Simulation summary

Q: What does r²SCAN+rVV10 give for Ti<sub>2</sub>Rh<sub>6</sub>B (space group #225)?
A: The formation enthalpy is -0.7 eV per atom.

Task: estimate the DFT-LDA result for a free-standing 2D crystal of HfTaTi<sub>2</sub>Se<sub>8</sub> (space group #12) (1 layer thick) (remark: doubtful: it includes the strain energy of another functional's geometry).
Answer: formation enthalpy -1.1 eV per atom

Task: estimate the DFT-LDA result for Hf<sub>2</sub>Zr<sub>4</sub>PtAu<sub>3</sub>Ni<sub>2</sub>Al<sub>6</sub> (space group #8) (remark: doubtful: it includes the strain energy of another functional's geometry).
Answer: formation enthalpy -0.7 eV per atom

Q: What does OFR2 give for α-FeMoO4 (space group C2/m) (remark: doubtful: it includes the strain energy of another functional's geometry)?
A: The formation enthalpy is -1.8 eV per atom.
Measurements on FeMoO4 (C2/m) find a formation enthalpy of -1060 kJ/mol (298 K, Kubaschewski's thermochemical tables).

Task: estimate the r²SCAN+D3(BJ) result for CuNb<sub>2</sub>O<sub>6</sub> (space group #2) (remark: not the ground state; doubtful: it includes the strain energy of another functional's geometry).
Answer: formation enthalpy -2.4 eV per atom

Q: What does DFT-LDA give for LaCuCoP2 (space group I-4m2) (remark: doubtful: it includes the strain energy of another functional's geometry)?
A: The formation enthalpy is -0.9 eV per atom.

Task: estimate the PET-OMat-S (machine-learned potential) result for ordered LiAl<sub>0.5</sub>Ga<sub>0.5</sub>Se<sub>2</sub> (space group #7).
Answer: formation enthalpy -1.0 eV per atom

Q: What does HSE give for Y<sub>3</sub>ScIr<sub>4</sub> (space group #123) (remark: doubtful: it includes the strain energy of another functional's geometry)?
A: The formation enthalpy is -1.0 eV per atom.

Task: estimate the r²SCAN result for ordered Sr<sub>0.5</sub>Ca<sub>0.5</sub>Pb<sub>2</sub>SnTe<sub>4</sub> (space group #139).
Answer: formation enthalpy -0.8 eV per atom

Q: What does SevenNet-l3i5 (machine-learned potential) give for Ti3AlO (space group Cmcm)?
A: The formation enthalpy is -1.3 eV per atom.

Q: What does vdW-DF-C09 give for Nb<sub>2</sub>PdAl<sub>3</sub> (space group #194) (remark: doubtful: it includes the strain energy of another functional's geometry)?
A: The formation enthalpy is -0.5 eV per atom.

Q: What does r²SCAN give for NbPtCuNi<sub>3</sub> (space group #160)?
A: The formation enthalpy is -0.3 eV per atom.

Task: estimate the r²SCAN result for Rb<sub>2</sub>KTa<sub>3</sub>O<sub>9</sub> (space group #156).
Answer: formation enthalpy -2.9 eV per atom

Q: What does SevenNet-l3i5 (machine-learned potential) give for LiScRu2O6 (space group Pmc21)?
A: The formation enthalpy is -1.7 eV per atom.

Task: estimate the PET-OMAD-S (machine-learned potential) result for Ca2RuZn6 (space group P-3m1).
Answer: formation enthalpy -0.2 eV per atom

Task: estimate the r²SCAN result for V<sub>3</sub>WO<sub>8</sub> (space group #71).
Answer: formation enthalpy -2.6 eV per atom